[MACE-MPA-0 (machine-learned potential)] tetragonal Sn4Ti5Hf (space group #83): atomic volume = 19.6 Å3/atom
[DFT-HSE06] pyrite iridium diselenide: atomic volume = 18.1 Å3/atom; vs experiment: IrSe2 (Pnma): volume 19.35 Å³/atom (diffraction)
[WC] Pd2AgSn (space group P4/mmm): atomic volume = 16.5 Å3/atom
[DFT-r2SCAN] cubic CdPd (space group #221): atomic volume = 17.0 Å3/atom; vs experiment: CdPd (P4/mmm): volume 16.64 Å³/atom (diffraction)
[DFT-PBEsol] rhombohedral Fe2AsBr (space group #160) (remark: not the ground state): atomic volume = 16.5 Å3/atom
[r²SCAN+rVV10] tetragonal Mo2Ru2Si3Ge (space group #99): atomic volume = 13.3 Å3/atom
[DFT-r2SCAN] Sc4ZrO (space group C2/c): atomic volume = 19.9 Å3/atom
[DFT-r2SCAN] orthorhombic CoTaSc2 (space group #44), (010) biaxial strain, ε = +1%: atomic volume = 18.4 Å3/atom
[DFT-PBEsol] orthorhombic Bi3Sn2Au6Sb (space group #38), -0.8% [001] uniaxial strain: atomic volume = 23.6 Å3/atom
[DFT-r2SCAN] CaAg2GeS4 (space group I-42m): atomic volume = 21.6 Å3/atom
[TM] hexagonal AuTa4C2As (space group #187), (0001) biaxial strain, ε = +0.8%: atomic volume = 14.4 Å3/atom
[SevenNet-l3i5 (machine-learned potential)] Gd4PtHg2Ga (space group Pmmm), -2.25% uniaxial strain along [010]: atomic volume = 24.9 Å3/atom